DFT results

LaBaF5 (space group C2/c, No. 15) / r2SCAN+U / total magnetic moment per atom 0.00 μB per atom
Zr3Ti3Mo4Te3Se7S10 (space group P3) / r²SCAN / formation energy from the elements -1.19 eV atom⁻¹
BaPdPt2 (space group R-3m), neutral Pd vacancy, Pd-rich / GGA-PBEsol / formation enthalpy 0.80 eV
GaV2C (space group P6_3/mmc, No. 194) / r²SCAN / total magnetic moment per atom 0.00 μB per atom
Ca10As6O26 (space group P-3, No. 147), (0001) surface plane / r²SCAN / specific surface energy 0.76 J/m^2
dibismuth tetroxide (space group C2/c, No. 15), ion: O, by: vacancy, directions: 1 / r2SCAN+D4 (on a learned potential's structures, which DFT didn't relax again where its forces were small, with any size correction from that potential's own relaxations) (remark: here with no correction for the supercell's size) / migration energy for vacancy-mediated O diffusion along the most favorable pathway 0.45 eV
Cs6TlPb5Br18 (space group P-1), (014) surface / r2SCAN+rVV10 / specific surface energy 0.25 J/m^2
Bi3SbS6 (space group P2_1/m, No. 11) / r2SCAN+rVV10 / mean atomic volume 25.8 Å³/atom
HfGaGdCaO6 (space group Pc, No. 7) / r²SCAN / volumetric mass density 7.53 g/cc / formation energy with respect to competing phases 37 meV per atom / E_coh 6.51 eV atom⁻¹
OsRa2O6 (space group Pnnm, No. 58) / r²SCAN / calculated direct band gap 1.45 eV
Mg3Ge2O9H4 (space group P31m, No. 157) / r2SCAN+rVV10 / mean atomic volume 10.4 Å³/atom
AlLi3As2 (space group Cmce, No. 64) / r²SCAN / total magnetic moment per atom 0.00 μB per atom
AlCaLiN2 (space group P-1, No. 2) / an estimate of Ce³⁺'s light (r2SCAN+U ΔSCF and a learned potential's force constants, scaled to measurement) / estimated Ce³⁺ 5d–4f photoluminescence (PL) energy 1.33 eV
TaScGe (space group I4/mmm, No. 139) / r²SCAN / shear modulus G 48 GPa / Young's modulus 128 GPa
CaSnGe (space group Cmcm) / r2SCAN+rVV10 / total magnetic moment per atom 0.00 μB per atom
CdMg2S3 (space group P-3m1, No. 164), ion: Mn2+, site: Cd / a hybrid's calculation of manganese's light (HSE06 ΔSCF on r2SCAN+U's structure, scaled to measurement) / Mn²⁺ emission energy 1.87 eV